First-principles data

| compound | space group | system | functional | result | expt. |
|---|---|---|---|---|---|
| paramontroseite vanadium dioxide | - | La_V, 1/8 substitution | GGA-PBEsol | N(E) within ~0.4 eV of E_F 0.347 states/eV per atom; spin polarization near the Fermi level 67.84 %; total spin moment m_s of the cell 6 Bohr magnetons; maximum local spin moment 1.317 Bohr magnetons | - |
| In5N3P2 | Cm, no. 8 | Pb_In (site 3 of 5), 1/15 substitution | HSE | N(E) within ~0.4 eV of E_F 0.084 states/eV per atom | - |
| Ti-Co-Cu compound Ti6CoCu5 | Cmm2, no. 35 | - | GGA-PBEsol | N(E) within ~0.4 eV of E_F 0.758 states/eV per atom; arithmetic mean of the Voigt and Reuss shear moduli 66.43 GPa; E_Hill 173.6 GPa; ν_VRH 0.306; longitudinal sound velocity v_l (polycrystalline) 5.947 km/s; transverse sound velocity v_t of the polycrystalline aggregate 3.141 km/s | - |
| Ba-Cu-Bi compound BaCuBi | P-6m2, no. 187 | Cd_Cu, 1/8 substitution | GGA-PBEsol | N(E) within ~0.4 eV of E_F 0.405 states/eV per atom | - |
| BaSrPdAl | R3m | - | EV93 | N(E) within ~0.4 eV of E_F 0.910 states/eV per atom | - |
| Hf2Ru6C | Fm-3m | B substituting for C, 1 in 4 | r2SCAN+SOC | N(E) within ~0.4 eV of E_F 0.954 states/eV per atom | - |
| Y-Ir compound Y5Ir3 | Cc, no. 9 | - | rev-vdW-DF2 | N(E) within ~0.4 eV of E_F 0.708 states/eV per atom | - |
| niobium tungsten vanadium sulfide (NbWV2S8) | P3m1, no. 156 | v_S^{×} (site 6 of 8), 36-atom host supercell | r2SCAN+rVV10 | N(E) within ~0.4 eV of E_F 0.309 states/eV per atom; spin polarization near the Fermi level -18.43 %; total spin moment m_s of the cell 6.721 Bohr magnetons; maximum local spin moment 0.971 Bohr magnetons | - |
| Ba-Mg compound BaMg | Pmma, no. 51 | - | r²SCAN | N(E) within ~0.4 eV of E_F 0.949 states/eV per atom; arithmetic mean of the Voigt and Reuss shear moduli 10.36 GPa; E_Hill 25.72 GPa; ν_VRH 0.242; longitudinal sound velocity v_l (polycrystalline) 3.086 km/s; transverse sound velocity v_t of the polycrystalline aggregate 1.801 km/s | - |
| hcp cobalt | - | - | r2SCAN+rVV10 | N(E) within ~0.4 eV of E_F 0.831 states/eV per atom; spin polarization near the Fermi level -66.97 %; maximum local spin moment 1.798 Bohr magnetons | ordered moment 1.71 μB (powder, for Co) |
| cobalt aluminum silicide (Co2AlSi2) | P-3m1, no. 164 | Mg_Si, Mg doping level: 8.33% | HSE | N(E) within ~0.4 eV of E_F 0.293 states/eV per atom | - |
| Hf-In-Sn compound Hf4InSn | P4/mcc, no. 124 | Zr_Hf, 1/16 substitution | r2SCAN+rVV10 | N(E) within ~0.4 eV of E_F 0.674 states/eV per atom | - |
| Ba2Au4In3Sb | C222 | Cd substituting for In (5-fold site), 1 in 9 | rev-vdW-DF2 | N(E) within ~0.4 eV of E_F 0.507 states/eV per atom | - |
| D019 MoIr3 | - | Nb_Mo, Nb doping level: 16.7% | GGA-PBEsol | N(E) within ~0.4 eV of E_F 0.572 states/eV per atom | - |
| Ti-W-Mn compound TiWMn4 | F-43m, no. 216 | H_i^{×}, 24-atom host supercell | HISS | N(E) within ~0.4 eV of E_F 0.613 states/eV per atom | - |
| Nb-V compound Nb3V | Fm-3m, no. 225 | v_Nb^{×} (next to 4 Nb and 4 V), 32-atom host supercell | r²SCAN | N(E) within ~0.4 eV of E_F 1.347 states/eV per atom | - |
| Sc-Zr-In compound ScZr9In2 | P4/mmm, no. 123 | - | GGA-PBEsol | N(E) within ~0.4 eV of E_F 1.109 states/eV per atom | - |
| Zr-Pt-Ga compound Zr4PtGa3 | Pmm2, no. 25 | - | r²SCAN | N(E) within ~0.4 eV of E_F 0.624 states/eV per atom | - |
| Sr2Pt3NiAl4 | C222 | La substituting for Sr, 1 in 6 | GGA-PBEsol | N(E) within ~0.4 eV of E_F 0.569 states/eV per atom | - |
| Y-Rh-Cu compound YRh3Cu2 | P6/mmm, no. 191 | V_Y^{×}, 36-atom host supercell | GGA-PBEsol | N(E) within ~0.4 eV of E_F 1.027 states/eV per atom | - |
| Hf-Zr-Mn-Sn compound Hf3Zr3MnSn2 | P31m, no. 157 | Mn_Zr^{×}, 27-atom host supercell | r²SCAN | N(E) within ~0.4 eV of E_F 0.812 states/eV per atom; spin polarization near the Fermi level 2.56 %; total spin moment m_s of the cell 8.21 Bohr magnetons; maximum local spin moment 3.993 Bohr magnetons | - |
| Ta3Sn | Pm-3n | Cd substituting for Ta, 1 in 24 | HISS | N(E) within ~0.4 eV of E_F 0.545 states/eV per atom | - |
| Pt5S4Se3Te3 | P1, no. 1 | - | r²SCAN | N(E) within ~0.4 eV of E_F 0.225 states/eV per atom | - |
| Ti4Zr2C5 | R-3m | neutral C vacancy (5-fold site), 33-atom cell | HSE | N(E) within ~0.4 eV of E_F 0.436 states/eV per atom | - |